DFT results

Zr-Fe-Bi compound Zr6FeBi2 [P-62m] / r²SCAN / maximum local moment m_max 2.08 μB / magnetization 0.00 T / magnitude of the spin polarisation P at the Fermi energy 0.00 % / E(lowest non-FM order) − E(FM) -6 meV per magnetic atom
Mn-Ir compound MnIr3 [P63/mmc] / r²SCAN / maximum local moment m_max 3.33 μB / magnetization 0.00 T / magnitude of the spin polarisation P at the Fermi energy 0.00 % / E(lowest non-FM order) − E(FM) -98 meV per magnetic atom
ordered V3Sn0.5Si0.5 [Pm-3] / r²SCAN (remark: the magnetic order is undecided) / maximum local moment m_max 0.17 μB / magnetization 0.15 T / magnitude of the spin polarisation P at the Fermi energy 46 % / E(lowest non-FM order) − E(FM) 4 meV per magnetic atom
Mn13Ge2 [C2/m] / r²SCAN / maximum local moment m_max 3.70 μB / magnetization 0.00 T / magnitude of the spin polarisation P at the Fermi energy 0.00 %
Fe-Ir compound FeIr4 [I4/m] / r²SCAN / maximum local moment m_max 3.20 μB / magnetization 0.00 T / magnitude of the spin polarisation P at the Fermi energy 0.00 % / E(lowest non-FM order) − E(FM) -9 meV per magnetic atom
copper manganese vanadium oxide CuMnVO4 [Cmcm] / r2SCAN+U / maximum local moment m_max 4.20 μB / magnetization 0.00 T / E(lowest non-FM order) − E(FM) -7 meV per magnetic atom
Ce2SbTe [P4/mmm] / r2SCAN+rVV10 (remark: the magnetic order is undecided) / maximum local moment m_max 1.11 μB / magnetization 0.00 T / magnitude of the spin polarisation P at the Fermi energy 0.00 % / E(lowest non-FM order) − E(FM) -1 meV per magnetic atom
vanadium antimonide VSb2 [I4/mcm] / r²SCAN / maximum local moment m_max 2.14 μB / magnetization 0.00 T / magnitude of the spin polarisation P at the Fermi energy 0.00 % / E(lowest non-FM order) − E(FM) -68 meV per magnetic atom
Lu-Fe-Co compound Lu2FeCo2 [Immm] / r²SCAN / maximum local moment m_max 2.75 μB / magnetization 0.00 T / magnitude of the spin polarisation P at the Fermi energy 0.00 % / E(lowest non-FM order) − E(FM) -33 meV per magnetic atom
Ce-Cu-Sn compound CeCuSn [P63/mmc] / r²SCAN (remark: the magnetic order is undecided) / maximum local moment m_max 1.02 μB / magnetization 0.17 T / magnitude of the spin polarisation P at the Fermi energy 43 % [lab value: saturation moment per atom = 0.3333 μB (in a saturating field, 5 K, VSM magnetisation at 80 kOe)]
gadolinium thallium oxide Gd3TlO [Pm-3m] / r²SCAN / maximum local moment m_max 7.04 μB / magnetization 0.00 T / magnitude of the spin polarisation P at the Fermi energy 0.00 % / E(lowest non-FM order) − E(FM) -25 meV per magnetic atom
iron niobium oxide FeNbO4 [C2/m] / r2SCAN+rVV10 / maximum local moment m_max 3.80 μB / magnetization 0.00 T / E(lowest non-FM order) − E(FM) -131 meV per magnetic atom
Mn-Rh-Al compound MnRhAl2 [P4/mmm] / r2SCAN+rVV10 / maximum local moment m_max 2.84 μB / magnetization 0.56 T / magnitude of the spin polarisation P at the Fermi energy 13 % / E(lowest non-FM order) − E(FM) 26 meV per magnetic atom
chromium aluminum boride Cr3AlB4 [Pmmm] / r²SCAN (remark: the magnetic order is undecided) / maximum local moment m_max 1.53 μB / magnetization 0.00 T / magnitude of the spin polarisation P at the Fermi energy 0.00 % / E(lowest non-FM order) − E(FM) -1 meV per magnetic atom
LuMoO4 [C2/c] / r2SCAN+U / maximum local moment m_max 0.49 μB / magnetization 0.00 T / E(lowest non-FM order) − E(FM) -3 meV per magnetic atom
Mn8Ni9Al18Sb [C2/m] / r²SCAN (remark: the magnetic order is undecided) / maximum local moment m_max 3.28 μB / magnetization 0.59 T / magnitude of the spin polarisation P at the Fermi energy 11 % / E(lowest non-FM order) − E(FM) 0.0 meV per magnetic atom
SmCoAsO [P4/nmm] / r²SCAN (remark: 4f moments left out; the magnetic order is undecided) / maximum local moment m_max 0.62 μB / magnetization 0.10 T / magnitude of the spin polarisation P at the Fermi energy 35 % / E(lowest non-FM order) − E(FM) 0.0 meV per magnetic atom
monoclinic CoV2O6 / r²SCAN (remark: the magnetic order is undecided) / maximum local moment m_max 2.48 μB / magnetization 0.00 T / E(lowest non-FM order) − E(FM) 0.0 meV per magnetic atom [lab value: ordered moment = 4.77 μB (for Co, including a large orbital part, at 4 K, by neutron diffraction, on a powder), saturation moment per atom = 0.5 μB (powder, in a saturating field, 2 K, SQUID-VSM)]
zirconium aluminum nitride Zr4AlN2 [P63/mmc] / r²SCAN (remark: the magnetic order is undecided) / maximum local moment m_max 0.11 μB / magnetization 0.06 T / magnitude of the spin polarisation P at the Fermi energy 2 % / E(lowest non-FM order) − E(FM) 3 meV per magnetic atom
TcFe4 [Fmmm] / r²SCAN / maximum local moment m_max 2.83 μB / magnetization 0.00 T / magnitude of the spin polarisation P at the Fermi energy 0.00 % / E(lowest non-FM order) − E(FM) -10 meV per magnetic atom
trigonal Fe3B7O13I boracite / r²SCAN / maximum local moment m_max 3.33 μB / magnetization 0.00 T / E(lowest non-FM order) − E(FM) -23 meV per magnetic atom
strontium titanium nitride SrTi3N [P4/mmm] / r²SCAN / maximum local moment m_max 1.03 μB / magnetization 0.00 T / magnitude of the spin polarisation P at the Fermi energy 0.00 % / E(lowest non-FM order) − E(FM) -52 meV per magnetic atom
MnCo3Ga4 [P4/mmm] / r²SCAN / maximum local moment m_max 3.19 μB / magnetization 0.26 T / magnitude of the spin polarisation P at the Fermi energy 18 % / E(lowest non-FM order) − E(FM) 11 meV per magnetic atom
K2V3O8 fresnoite / r2SCAN+U (remark: the magnetic order is undecided) / maximum local moment m_max 0.66 μB / magnetization 0.06 T / E(lowest non-FM order) − E(FM) 0.0 meV per magnetic atom [lab value: ordered moment = 0.72 μB (single crystal, for V, 1.6 K, single-crystal neutron diffraction)]
Fe-Co-Sn compound Fe2Co5Sn [Pbam] / r²SCAN / maximum local moment m_max 3.05 μB / magnetization 1.68 T / magnitude of the spin polarisation P at the Fermi energy 55 % / E(lowest non-FM order) − E(FM) 142 meV per magnetic atom
Mn11Pd21 [P4/mmm] / r²SCAN / maximum local moment m_max 4.26 μB / magnetization 0.52 T / magnitude of the spin polarisation P at the Fermi energy 16 % / E(lowest non-FM order) − E(FM) -91 meV per magnetic atom [lab value: ordered moment = 4 μB (for Mn, neutron diffraction)]
manganese ruthenium arsenide MnRuAs [P-62m] / r²SCAN / maximum local moment m_max 3.91 μB / magnitude of the spin polarisation P at the Fermi energy 49 % / E(lowest non-FM order) − E(FM) 37 meV per magnetic atom
dysprosium bismuth iron oxide Dy2BiFeO7 [Imma] / r2SCAN+U (remark: 4f moments left out) / maximum local moment m_max 3.99 μB / magnetization 0.00 T / E(lowest non-FM order) − E(FM) -71 meV per magnetic atom
NaSrFe4As4 [Cmmm] / r²SCAN / maximum local moment m_max 2.87 μB / magnetization 0.00 T / magnitude of the spin polarisation P at the Fermi energy 0.00 % / E(lowest non-FM order) − E(FM) -218 meV per magnetic atom
YZn2FeTi2(PO4)6 [R3] / r2SCAN+U (remark: the magnetic order is undecided) / maximum local moment m_max 4.00 μB / magnetization 0.13 T / E(lowest non-FM order) − E(FM) 0.0 meV per magnetic atom
lanthanum scandium titanium oxide La24ScTi7O48 [Cm] / HSE (remark: the magnetic order is undecided) / maximum local moment m_max 0.62 μB / magnetization 0.01 T
chromium tantalum oxide CrTaO4 [I41md] / r²SCAN (remark: the magnetic order is undecided) / maximum local moment m_max 2.42 μB / magnetization 0.54 T / E(lowest non-FM order) − E(FM) -3 meV per magnetic atom